Compound, Space group, System, Method, Calculated band gap [eV], measured
BiSeI, "P2₁/m, no. 11", -1% biaxial strain in the (100) plane, LAK, 1.90, "unstrained BiSeI (Pnma): band gap 1.31 eV (single crystal, optical measurement)"
Ti₃MoPb₂, "Cmmm, no. 65", -, hybrid DFT (HSE06), 0.00, -
Sc₂Se₃, "Fddd, no. 70", +1.5% uniaxial strain along [001], DFT (r2SCAN), 0.95, unstrained Sc2Se3 (Fddd): band gap 2.13 eV
cotunnite-type PbBr₂, -, -, GW (G0W0 from r²SCAN), 4.25, "band gap 4.1 eV (8 K, two-photon excitation spectroscopy)"
AlB₄N₅, "I4̄, no. 82", -3% uniaxial strain along [001], DFT (LDA), 3.66, -
C₈H₁₀N₂, "P2₁/c, no. 14", at 8 GPa, HSE06+D3(BJ), 6.81, -
BaSrH₂Br₄, "Pm, no. 6", -, hybrid DFT (HSE06), 5.97, -
BaRh₂S₆, "P3̄1m, no. 162", -, r²SCAN+SOC, 0.00, -
Fe₆GaAl₅, "Cmmm, no. 65", no spin, BEEF-vdW, 0.00, -
Y2ZrO3, P-3m1, -, hybrid DFT (HSE06), 0.00, -
Mg₅ZnS₄Te₂, "P3m1, no. 156", -, hybrid DFT (HSE06), 1.73, -
Sc2Sb2Se3Te3, Pm, at 4 GPa, PBEsol+SOC, 0.18, -
Nb₂Ni₂Zn₃, "C2/m, no. 12", "+2% uniaxial strain along [010], other dimensions held", DFT-PBEsol, 0.00, -
GeSb₄Se₇, "P3̄m1, no. 164", at 2 GPa, rev-vdW-DF2, 0.00, -
Mo4Ru6CoNi, Cm, +1.5% uniaxial strain along [001], DFT-PBEsol, 0.00, -
HfSSe, -, nanosheet, r²SCAN+rVV10, 1.27, -